Calculated properties

Crystal  Symmetry  Case  Theory  Remark  Result  expt.
Mn  R-3m, No. 166  -  CHGNet 0.3.0 (machine-learned potential)  -  volume per atom 10.7 A^3/atom  Mn (I-43m): volume = 12.20 Å³/atom (diffraction)
CoMn₂Sn  F-43m, No. 216  biaxial ε∥ = -2%, (111) plane  DFT-PBEsol  doubtful  volume per atom 12.6 A^3/atom  -
SnTe₄V  P-6m2, No. 187  -  r²SCAN+rVV10  -  net magnetic moment μ 0.17 μ_B/atom  -
Y2CuGa  Fm-3m  -  WC  -  formation energy per atom -0.45 eV per atom  -